Within MACE-MPA-0 (machine-learned potential), magnesium sulfide (space group #186) (-1% uniaxial strain along [1-100]) is found to have a mean atomic volume of 23.1 Å³/atom. As measured, unstrained MgS (Fm-3m) has a volume of 17.61 Å³/atom (diffraction).